* Ag<sub>2</sub>MgSnS<sub>4</sub> (space group P-42m): r2SCAN shear modulus of elasticity 15 GPa, modulus of elasticity in tension 42 GPa
* NaCrW2O8 (space group P2/c): r2SCAN+U shear modulus of elasticity 54 GPa, modulus of elasticity in tension 138 GPa
* 413 MAX phase AlTi<sub>4</sub>N<sub>3</sub>: r2SCAN shear modulus of elasticity 164 GPa, modulus of elasticity in tension 391 GPa; vs expt.: shear modulus = 127 GPa (polycrystal, 295 K, ultrasonic pulse-echo), Young's modulus = 310 GPa (polycrystal, 295 K, ultrasonic pulse-echo)
* B1 lead telluride: r2SCAN+rVV10 shear modulus of elasticity 28 GPa, modulus of elasticity in tension 69 GPa; vs expt.: shear modulus = 21.1 GPa (rock salt, ultrasonic sound velocity), Young's modulus = 54.1 GPa (300 K, from measured sound speeds, ultrasonic pulse-echo)
* Ba<sub>3</sub>Ge<sub>2</sub>B<sub>6</sub>O<sub>16</sub> (space group P-1): r2SCAN shear modulus of elasticity 43 GPa, modulus of elasticity in tension 111 GPa
* Ta3NbC4 (space group Cmmm): r2SCAN shear modulus of elasticity 228 GPa, modulus of elasticity in tension 558 GPa
* Zr<sub>4</sub>NbZn<sub>3</sub> (space group P4/mmm): r2SCAN shear modulus of elasticity 36 GPa, modulus of elasticity in tension 97 GPa
* Zr<sub>3</sub>Ti<sub>2</sub>Si<sub>3</sub> (space group P6<sub>3</sub>/mcm): r2SCAN shear modulus of elasticity 97 GPa, modulus of elasticity in tension 236 GPa
* BaBe<sub>3</sub>O<sub>4</sub> (space group P-62c): r2SCAN shear modulus of elasticity 82 GPa, modulus of elasticity in tension 207 GPa
* Ca<sub>4</sub>TiN<sub>4</sub> (space group P-1): r2SCAN shear modulus of elasticity 48 GPa, modulus of elasticity in tension 125 GPa
* AgZnGaSe<sub>3</sub> (space group Cm): r2SCAN+rVV10 shear modulus of elasticity 21 GPa, modulus of elasticity in tension 57 GPa
* Sn<sub>3</sub>GeO<sub>5</sub> (space group P2<sub>1</sub>): r2SCAN shear modulus of elasticity 27 GPa, modulus of elasticity in tension 66 GPa
* Mn<sub>5</sub>Ge (space group Cmmm): r2SCAN shear modulus of elasticity 51 GPa, modulus of elasticity in tension 123 GPa
* Cd4BeTe5 (space group I-4): r2SCAN+rVV10 shear modulus of elasticity 17 GPa, modulus of elasticity in tension 46 GPa
* CoNb<sub>3</sub>S<sub>6</sub> (space group P6<sub>3</sub>22): r2SCAN shear modulus of elasticity 62 GPa, modulus of elasticity in tension 150 GPa
* Sr<sub>2</sub>SeS (space group R-3m): r2SCAN+rVV10 shear modulus of elasticity 33 GPa, modulus of elasticity in tension 82 GPa